DFT results

## tetragonal KCoO2 (I-4), (001)-plane biaxial strain: +1.5%
DFT (PBE) results
net spin moment: 0.0 Bohr magnetons per atom

## orthorhombic Ni2Ga4O9 (Pbam)
DFT (r2SCAN) results
net spin moment: 0.2 Bohr magnetons per atom

## monoclinic Ti2NbMoO8 (Pm)
DFT (PBEsol) results
remark: doubtful
net spin moment: 0.1 Bohr magnetons per atom

## Sr4Ir3CrO12 (P-1)
PBE+U results
net spin moment: 0.1 Bohr magnetons per atom

## rhombohedral lanthanum manganite, in the ferromagnetic phase
DFT (PBE) results
net spin moment: 0.8 Bohr magnetons per atom

## orthorhombic V2Se5 (Pbam), under 3 GPa
DFT-LDA results
net spin moment: 0.0 Bohr magnetons per atom

## cubic La2V2O7 (Fd-3m)
DFT (PBEsol) results
net spin moment: 0.2 Bohr magnetons per atom

## monoclinic MgFeAs2O7 (C2)
PBE+U results
net spin moment: 0.4 Bohr magnetons per atom

## monoclinic Cu2Cr2V2O11 (C2/m)
DFT (r2SCAN) results
net spin moment: 0.1 Bohr magnetons per atom

## monoclinic Li3Ni3SiO8 (P2/m)
PBE+U results
net spin moment: 0.1 Bohr magnetons per atom

## orthorhombic FeCoPtNi (Pmmm), +1.6% strain applied along the [001] axis
DFT (PBE) results
net spin moment: 1.4 Bohr magnetons per atom
measured: unstrained Fe0.25Co0.25Ni0.25Pt0.25 (alloy, Fm-3m): saturation moment per atom 1.456 μB (50 K, isothermal magnetization curve)

## tetragonal CeAg2Ga2 (I4/mmm)
DFT (PBEsol) results
net spin moment: 0.1 Bohr magnetons per atom

## HoRu2Sn2 (I4/mmm)
DFT (PBEsol) results
net spin moment: 0.7 Bohr magnetons per atom

## Mn3Fe3Ga2 (C2/m), +0.8% biaxial strain in the (010) plane
optB86b-vdW results
net spin moment: 1.2 Bohr magnetons per atom

## cubic MnAg2Sn (Fm-3m)
DFT (PBEsol) results
net spin moment: 1.0 Bohr magnetons per atom

## cubic Co2MnSb (Fm-3m), in the unit cell of Co2MnGa
DFT (PBEsol) results
net spin moment: 1.3 Bohr magnetons per atom

## tetragonal NaMo2O4 (I41/amd)
MS2 results
net spin moment: 0.0 Bohr magnetons per atom

## β-cobalt
AM05 results
net spin moment: 1.6 Bohr magnetons per atom
measured: saturation moment per atom 1.7 μB (fcc, approximate value)

## YCo5 (P6/mmm)
LDA (VWN) results
net spin moment: 1.1 Bohr magnetons per atom
measured: saturation moment per atom 1.38 μB

## monoclinic Zr2TiCrN4 (P2/m)
DFT (PBEsol) results
net spin moment: 0.0 Bohr magnetons per atom

## vanadium diselenide, sheet
DFT-LDA results
remark: doubtful
net spin moment: 0.0 Bohr magnetons per atom

## tetragonal Fe2Pt3Ni3 (P-4m2), (001)-plane biaxial strain: -1%
DFT (PBEsol) results
net spin moment: 1.2 Bohr magnetons per atom

## monoclinic TlVOF3 (P21)
DFT (r2SCAN) results
net spin moment: 0.2 Bohr magnetons per atom

## LaCo2As2 (I4/mmm)
DFT (PBE) results
net spin moment: 0.3 Bohr magnetons per atom
measured: net moment 0.176 μB/atom (with 1.98 Co atoms per formula unit, at 10 K, from the magnetisation in a field, on a polycrystal)